We ran AM05 on SrAl (space group Cmcm) and found that its cell volume per atom is 32.8 A^3/atom.
As measured, Sn6SiO8 (P63mc) at ambient pressure has a volume of 18.77 Å³/atom (diffraction). When Sn₆SiO₈ (space group F4̄3m, cubic) (at 10 GPa) is calculated with r²SCAN, the cell volume per atom is 15.8 A^3/atom.
When Ba3SrZn2S6 (space group Cm) is calculated with PET-OMat-S (machine-learned potential), the cell volume per atom is 27.6 A^3/atom.
When sodium thallium bromide (Na₃Tl₂Br₅) (space group C2/m, monoclinic) is calculated with BEEF-vdW, the cell volume per atom is 33.5 A^3/atom.